[SCAN] zero-dimensional perovskite tetracesium lead hexabromide: volume = 43.0 Å³/atom [measured: volume = 42.74 Å³/atom (293 K, diffraction)]
[optB88-vdW] nickel niobate (#60): volume = 11.2 Å³/atom [measured: volume = 11.09 Å³/atom (diffraction)]